Calculated properties

Sb₄SSe₂Te₃, V_Se[0] center (3-fold site) in a sheet, supercell of 20 atoms by LDA (remark: doubtful) → CBM depth below vacuum 4.41 eV
BiSbSTe2 (R3m) by PBE+D3(BJ) → directionally averaged hole effective mass (harmonic mean) 0.149 m₀
WMoO₆ (P4mm), Mo_W[0] center, 32-atom simulation cell, with respect to the elemental phases by PET-OMAD-S (machine-learned potential) → formation enthalpy 0.91 eV
PbSi₃C₃Sn (P3m1), nanosheet, 2-layer by r²SCAN (remark: doubtful) → workfunction 4.09 eV
C49 titanium disilicide(001), slab thickness = 5.3 Å by PBEsol → mean density of states in a window of roughly ±0.2 eV centred on E_F 0.480 states/eV per atom
TiTaAlC (P3̄m1), Si_Al center, substitution level 1/8 by PBE → mean density of states in a window of roughly ±0.4 eV centred on E_F 0.327 states/eV per atom
cubic antiperovskite Na₃OCl, Se_Cl center, substitution level 1/8 by PW91 → net spin magnetisation per cell 0.998 Bohr magnetons, max. atomic spin moment m_s 0.144 Bohr magnetons
B₂AsSb(112̄0) (R3m), slab thickness = 7.1 Å by r²SCAN (remark: doubtful: it includes the strain energy of another functional's geometry) → E_surf 1.25 J/m2
MgSiTe₃ (R3m), nanosheet, 2-layer by rVV10 (remark: doubtful) → workfunction 5.71 eV
BiSbTe3 (R-3m), sheet, 1 layer by r2SCAN+D3(BJ) (remark: doubtful: it includes the strain energy of another functional's geometry) → E_form -0.13 eV atom⁻¹
BiSb3Se3Te3 (Cm) by r2SCAN+D3(BJ) → E_form -0.23 eV atom⁻¹
wurtzite GaSb (P63mc), (10-10) surface, 11.2 Å film by LAK → E_vac − E_VBM 4.60 eV [experiment: GaSb (F-43m): ionisation energy = 4.76 eV]
wurtzite magnesium telluride by r²SCAN → unit-cell edge length a 4.573 angstrom, length of lattice vector c 7.452 angstrom [experiment: a = 4.54, c = 7.395 Å]
CoNiAl (P3m1) by MACE-MPA-0 (machine-learned potential) → arithmetic mean of the Voigt and Reuss shear moduli 68.88 GPa, Young's modulus E in the Hill approximation 180.3 GPa, elastic stiffness constant C11 253.9 GPa, elastic stiffness constant C12 108.2 GPa, elastic stiffness constant C13 90.42 GPa, elastic stiffness constant C33 333.8 GPa
Sc₅InN₆ (Cmmm), C_N center (site 3 of 4), substitution level 1/12 by PBE → substitution energy E_sub 3.39 eV
SnSi₅C₆ (Cm), V_C[0] center (site 3 of 6), 36-atom simulation cell, with respect to the elemental phases by PBEsol → formation enthalpy 4.06 eV
Cu₂NF (P4̄m2), O_F center, 25% O doping by r²SCAN → mean density of states in a window of roughly ±0.4 eV centred on E_F 0.351 states/eV per atom
In₃Al₆CN₈ (P1), closely spaced impurity pair by HSE06 → calculated largest energy gap near the Fermi level 2.041 eV, calculated ε(lowest unoccupied) − ε(highest occupied) 2.041 eV
Ti3NbN4 (P4/mmm), (110) surface, 4.3 Å film by PBE → workfunction 2.82 eV
ZrSnSeS₃, nanosheet by LDA → E_form -0.91 eV atom⁻¹
bismuth phosphide (BiP) (R3m), (112̄0)-oriented surface, slab thickness = 12.2 Å by PW91 → E_vac − E_VBM 4.49 eV
Mg6SeS2Te3 (P-62m) by LDA → calculated E_g 0.97 eV
Zn₂SeS (P4̄m2) by PBE → mean atomic volume 21.8 A^3/atom
Ti₈C₅ (R3̄m), O_C center (site 2 of 3), substitution level 1/10 by vdW-DF2 (remark: doubtful: it includes the strain energy of another functional's geometry) → substitution energy E_sub -4.24 eV